At the r2SCAN+rVV10 level, Tl2MnCl2Br4 (space group I4/mmm) shows a maximum atom-resolved spin moment of 3.097 Bohr magnetons.
According to GGA-PBEsol, a neutral Sc monovacancy (V(Sc)) (site 2 of 3) in scandium indium aluminum nitride (Sc6InAlN8) (space group P-42m) (supercell of 32 atoms) (remark: doubtful) has a maximum atom-resolved spin moment of 0.017 Bohr magnetons.
At the optPBE-vdW level, a (0001) slab of Mn-Au compound MnAu3 (space group P63/mmc) (7.0 Å slab) (remark: not the ground state) shows a maximum atom-resolved spin moment of 4.134 Bohr magnetons.
According to r²SCAN, Cu3O2F2 (010) (space group P21/c) (6.0 Å slab) (remark: doubtful: two programs disagree under PBEsol) has a maximum atom-resolved spin moment of 0.693 Bohr magnetons.
According to optB88-vdW, substitutional Cl on the N site (Cl(N)) in indium nitride (InN) (space group F-43m) (substitution level 1/16) has a maximum atom-resolved spin moment of 0.000 Bohr magnetons.
At the GGA-PBEsol level, substitutional Co on the Pt site (Co(Pt)) in platinum silver fluoride (PtAgF4) (space group Fmmm) (substitution level 1/4) shows a maximum atom-resolved spin moment of 1.659 Bohr magnetons.
At the r2SCAN+rVV10 level, substitutional Al on the Co site (Al(Co)) in Sc-Co compound ScCo (space group Pm-3m) (substitution level 1/16) shows a maximum atom-resolved spin moment of 1.241 Bohr magnetons.
At the HSE level, CrAsSe (001) (space group P213) (6.0 Å slab) shows a maximum atom-resolved spin moment of 3.210 Bohr magnetons.
Measurements on CoPd (phase not stated) find an ordered moment of 2 μB (for Co, neutron diffraction). According to HSE12s, CoPd (space group P-6m2) has a maximum atom-resolved spin moment of 2.460 Bohr magnetons.
At the r2SCAN+rVV10 level, ZnCr2GeO6 (space group R3) shows a maximum atom-resolved spin moment of 2.606 Bohr magnetons.
According to r2SCAN+rVV10, BaLaMnNbO6 (space group P1) (remark: not the ground state) has a maximum atom-resolved spin moment of 4.281 Bohr magnetons.
At the HSE level, substitutional Pd on the Ni site (Pd(Ni)) (site 1 of 2) in kagome-staircase nickel orthovanadate (substitution level 1/6) shows a maximum atom-resolved spin moment of 1.708 Bohr magnetons.
According to HSE, a (11-20) slab of cesium iron gallium fluoride (CsFeGaF6) (space group P312) (8.1 Å slab) has a maximum atom-resolved spin moment of 3.614 Bohr magnetons.
According to r²SCAN, a (100) slab of potassium manganese fluoride (KMnF3) (space group P21/m) (8.8 Å slab) (remark: not the ground state) has a maximum atom-resolved spin moment of 4.624 Bohr magnetons.
At the r2SCAN+SOC level, a sheet of CdCl2-type CoCl2 (space group R-3m) (3 layers) shows a maximum atom-resolved spin moment of 2.625 Bohr magnetons and a maximum absolute m_orb over all atomic sites of 0.084 Bohr magnetons.
Experimentally, BaCoSO (orthorhombic, BaZnSO type, Cmcm) has an ordered moment of 3.017 μB (single crystal, for Co, 100 K, neutron Laue diffraction refinement). At the r²SCAN level, BaCoSO (space group P21/m) shows a maximum atom-resolved spin moment of 2.271 Bohr magnetons.